Calculated properties

Formula	Symmetry	Theory	Remark	Volume [A^3/atom]	measured
RbTbSe2	R-3m	r²SCAN	-	30.9	volume 30.37 Å³/atom (153 K, diffraction)
Fe₄O₅	Cmcm, No. 63	optB86b-vdW	-	9.7	volume 9.94 Å³/atom (diffraction)
WCl₄	C2/m, No. 12	revTPSS	-	33.0	-
pyrite-type PtSb₂	-	vdW-DF-cx	-	22.7	volume 22.28 Å³/atom (diffraction)
hexagonal LaBr3	P63/m	r²SCANh	-	31.8	volume 30.98 Å³/atom (diffraction)
L21 GaMnNi₂	-	RPBE	-	12.6	-
CoS2	Pa-3	MACE-MPA-0 (a learned potential that was trained on PBE), at its own relaxed structure and not DFT's	-	13.6	volume 14.16 Å³/atom (295 K, diffraction)
V2GeC	P63/mmc	HSE06+D3	-	11.0	-
antiferroelectric orthorhombic NbNaO₃	Pbcm, No. 57	MS2	-	11.8	volume 11.89 Å³/atom (diffraction)
antiferroelectric orthorhombic HfPbO₃	-	AM05	-	14.0	volume 14.12 Å³/atom (diffraction)
BeI2	I41/acd	GGA-PBE	it relaxed far from the starting structure	38.8	volume 33.01 Å³/atom (diffraction)
spinel Cr₂ZnO₄	-	rVV10	-	10.6	volume 10.32 Å³/atom (298 K, diffraction)
CsCl-type LuPd	Pm-3m	vdW-DF3-opt2	-	19.8	volume 19.91 Å³/atom (diffraction)
γ'-MoC	-	r²SCANh	-	10.4	-
α-Ta5Si3	I4/mcm	BEEF-vdW	-	16.0	volume 15.76 Å³/atom (diffraction)
rhombohedral SbI₃	R3̄, No. 148	r²SCAN	-	44.4	volume 42.20 Å³/atom (diffraction)
rocksalt HfN	Fm3̄m, No. 225	HSEsol	-	11.3	volume 11.53 Å³/atom (diffraction)
CrOCl	Pmmn	r²SCAN+D4	-	15.8	-
PbFCl-type SrClF	-	vdW-DF2	-	21.0	volume 19.74 Å³/atom (diffraction)
inyoite (CaB₃O₃(OH)₅·4H₂O)	-	r²SCAN+rVV10, at 300 K with vibrations	-	8.3	-
tetragonal VEuO₄	I4₁/amd, No. 141	HSEsol	-	13.5	-
Hf3Ge2	P4/mbm	optB88-vdW	-	18.8	-
CsCl-type CsI	Pm3̄m, No. 221	rev-vdW-DF2	-	46.7	volume 47.62 Å³/atom (diffraction)
CaSi₂B₂O₈	Pnma, No. 62	r²SCAN+rVV10	-	10.4	volume 10.46 Å³/atom (diffraction)